[r2SCAN] Mn5GeB2 in I4/mcm: V/N = 10.7 Å3/atom
[AFQMC on cohesion (against r²SCAN)] Al2Cu2SeS3 in C2: AFQMC correction to the cohesive energy = 0.03 eV/atom
[the RPA on formation and cohesion (on r²SCAN's orbitals)] Mo2Zr2C3 in R-3m: cohesive energy E_coh from ACFDT-RPA = 7.13 eV/atom
[r2SCAN] Co2FeMn (2 2 1) in P4/mmm: E_surf = 2.71 J m-2
[r²SCAN+U] copper(II) metavanadate in P-1: density = 3.92 g/cm^3
[r²SCAN+rVV10] cristobalite-like germanium(IV) selenide in I-42d: total magnetic moment per atom = 0.00 Bohr magnetons per atom
[r2SCAN] V4SiTe4S4 in F-43m: V/N = 23.6 Å3/atom
[r2SCAN] NiLaLi (1 0 3) in Pnma, spin polarisation off: E_surf = 0.79 J m-2
[r2SCAN] L21 AlTiCo2 (3 3 1): vacuum work function = 4.01 eV
[r2SCAN] TlBa2Li2 in C2/c: maximum local magnetic moment = 0.11 μB, saturation magnetization = 0.06 T, absolute DOS spin polarization at E_F = 92 %
[r2SCAN] CuGe2As3 in Cc: computed energy gap = 0.00 eV
[r2SCAN] MnNi6Al in P4/mmm, (001) surface: E_surf = 2.40 J m-2
[r²SCAN+U] orthorhombic dysprosium orthochromite: formation energy = -3.26 eV/atom
[r2SCAN] In2ZnY3 (0 0 1) in P4/mmm: E_surf = 1.26 J m-2
[PBE0] MoLa2O6 in I-42m: V/N = 16.5 Å3/atom; vs measured: volume 14.85 Å³/atom (diffraction)
[r2SCAN] FeIr4 in I4/m: formation energy = -0.08 eV/atom